Calculated properties

formula; symmetry; expt.; theory; remark; result
La3SbBi2; P-3m1; -; DFT-PBEsol; -; E_f -1.13 eV/atom
SrCo2GeP; I4mm; -; MACE-MPA-0 (machine-learned potential); -; volume per atom 17.5 Å^3/atom
Zn4SSe2Te; Cm; -; SevenNet-0 (machine-learned potential); -; compression modulus 56 GPa
Sr2ScO3H; I4mm; -; r2SCAN+D3(BJ); doubtful: it includes the strain energy of another functional's geometry; E_f -2.87 eV/atom
ZrRh2Ag; P4/mmm; -; DFT-PBEsol; -; softest optical mode frequency at q = 0 (negative if unstable) 126.3 cm⁻¹
NiAs-type MgTe; -; MgTe (F-43m): band gap = 3.5 eV (quoted in the Experimental column of Table 1); DFT-PBEsol; -; theoretical Eg (direct) 1.950 eV
PbGe3; R-3m; -; SOGGA; -; volume per atom 26.7 Å^3/atom
InGaAl2P4; P-42m; -; DFT (r2SCAN); -; "cell length a 5.584 Å; lattice constant c 5.559 Å; D_calc 3.472 g/cm³; nearest-neighbor distance averaged over all atoms 2.399 Å"